Simulation summary

Compound & Space group & Case & Functional & Remark & Mean atomic volume [A^3/atom] & expt. \\
\hline
WFe$_{3}$Si$_{2}$ & P4/mmm, no. 123 & - & SevenNet-0 (machine-learned potential) & doubtful: it relaxed to a cell whose proportions differ from the given one's by over 8% & 12 & - \\
Cd$_{5}$Hg$_{2}$S$_{6}$Se & Imm2, no. 44 & uniaxial [100] strain of -1% & PET-OMat-S (machine-learned potential) & - & 27 & - \\
YHfAs & P4/nmm & - & DFT-PBEsol & - & 21 & - \\
CaZnOS & P3m1, no. 156 & - & LC-ωPBE & - & 17 & - \\
NaCdPO$_{4}$ & I$\bar{4}$, no. 82 & - & WC & - & 16 & NaCdPO4 (Pna21): volume = 12.71 Å³/atom (diffraction) \\
InGa$_{5}$NPSb$_{4}$ & Pmm2, no. 25 & - & DFT-HSE06 & - & 25 & - \\
A15 Nb$_{3}$Ir & - & - & vdW-DF3-opt1 & - & 17 & volume = 16.89 Å³/atom (diffraction) \\
Nb$_{4}$Ir & I4/m, no. 87 & - & DFT-r2SCAN & - & 17 & - \\
GaAlNP & P3m1, no. 156 & external pressure of 3 GPa & LAK & - & 15 & - \\
TiAg & Pmma, no. 51 & - & DFT-r2SCAN & - & 17 & TiAg (P4/mmm): volume = 17.17 Å³/atom (diffraction) \\
tetragonal TiIr & - & - & MS2 & - & 15 & volume = 14.74 Å³/atom (diffraction) \\
HfNi$_{6}$Al & P4/mmm, no. 123 & - & r2SCAN+SOC & - & 12 & - \\
Lu2CuAl3 & P3m1 & - & SG4 & - & 19 & - \\
Ag & - & -1.5% (111) biaxial strain & SCC-DFTB (tight binding) & - & 19 & unstrained Ag (Fm-3m): volume = 17.05 Å³/atom (293 K, diffraction) \\
Cd$_{2}$SiSeS$_{3}$ & P1, no. 1 & - & DFT-HSE06 & - & 24 & - \\
CaBeZnTe$_{3}$ & P3m1, no. 156 & - & HSE12s & - & 31 & - \\
Ta$_{6}$NiPt & Pm$\bar{3}$, no. 200 & - & MACE-MPA-0 (machine-learned potential) & - & 17 & - \\
Si$_{2}$Ge$_{3}$C & Imm2, no. 44 & -0.5% (001) biaxial strain & DFT-r2SCAN & - & 18 & - \\
KLiCdTe$_{2}$ & I$\bar{4}$m2, no. 119 & - & PET-OMAD-S (machine-learned potential) & - & 30 & - \\
ordered InP$_{0.5}$As$_{0.5}$ & P3m1, no. 156 & -2.4% (0001) biaxial strain & DFT-r2SCAN & - & 26 & - \\
RuCu$_{2}$Al & F$\bar{4}$3m, no. 216 & - & TPSS & - & 13 & - \\
Pd$_{3}$Au & I4/mmm, no. 139 & -2.25% (100) biaxial strain & DFT-PBEsol & - & 15 & - \\
SnPbGe$_{2}$Si$_{8}$ & P1, no. 1 & -1.2% (010) biaxial strain & DFT-r2SCAN & - & 23 & - \\
Cu2InGaSe2S2 & Fmm2 & - & SevenNet-l3i5 (machine-learned potential) & - & 22 & - \\
HfCuZn$_{6}$ & P4/mmm, no. 123 & - & DFT-r2SCAN & - & 15 & - \\
Mg$_{3}$Y & Pm$\bar{3}$m, no. 221 & - & DFT (LDA) & - & 24 & - \\
Au$_{5}$In & P$\bar{6}$2m, no. 189 & - & DFT (LDA) & - & 17 & - \\
Tl$_{2}$SnPbS$_{3}$ & Cm, no. 8 & - & DFT-PBEsol & - & 26 & - \\
CdInGaSe2Te2 & C2 & at 3 GPa & PET-MAD-S 1.6 (machine-learned potential) & - & 29 & - \\
ordered Ge$_{0.75}$Si$_{0.25}$O$_{2}$ & Cmmm, no. 65 & - & SCAN+rVV10 & - & 9 & - \\
Pb$_{3}$Sn$_{2}$S$_{3}$Se$_{2}$ & R3m, no. 160 & external pressure of 2 GPa & revPBE0 & - & 27 & - \\
TaNbCo3Cu & R3m & +3% biaxial strain in the (0001) plane & PET-OMat-S (machine-learned potential) & - & 13 & - \\